First-principles data

Q: What does PBEsol give for AlGeN2 (P63/mmc)?
A: The ρ_calc is 4.801 g cm⁻³, the average nearest-neighbor distance ⟨dNN⟩ is 1.841 Å, the a is 3.031 Å, the c-axis length is 11.10 Å and the average Al-site bond length (6 nearest neighbors) is 2.010 Å.

Q: What does LDA give for CoPdSi (P-62m, #189) (FM ordering)?
A: The net magnetic moment μ is 0.00 μB per atom.

Q: What does PBE give for cubic calcium hafnium oxide (under 2 GPa)?
A: The a is 4.104 Å, the ρ_calc is 6.402 g cm⁻³, the average nearest-neighbor distance ⟨dNN⟩ is 2.222 Å, the min. Ca–1NN distance is 2.902 Å, the maximum first-shell Ca–neighbour separation r_max is 2.902 Å and the ΔV/V0 is -1.169 %.

As measured, Rb2TeCl6 (Fm-3m) has an optical gap of 2.38 eV (300 K, diffuse reflectance).
Q: What does HSE06@PBE give for vacancy-ordered double perovskite Rb2TeCl6 (Fm-3m)?
A: The calculated energy band gap is 3.28 eV.